Calculated properties

According to vdW-DF, the (001) surface of alpha-cristobalite GeO2 (P41212) (7.2 Å film) has a calculated smallest direct gap of 2.360 eV. Measurements on bulk GeO2 (rutile, P42/mnm) find a band gap of 4.68 eV.
At the GGA-PBE level, ZnCdMg2O4 (P3m1) shows a calculated smallest direct gap of 0.969 eV.
At the PBE+D3(BJ) level, a sheet of 6H-CdI2 (P3m1) (2 layers) shows a calculated smallest direct gap of 2.514 eV. In experiments on CdI2 (P63mc), the smallest direct gap is 3.8 eV (at an unstated temperature, by optical reflectivity, on a single crystal).
According to HSE06@PBE, GaTlTe2 (I4/mcm) has a calculated smallest direct gap of 0.585 eV.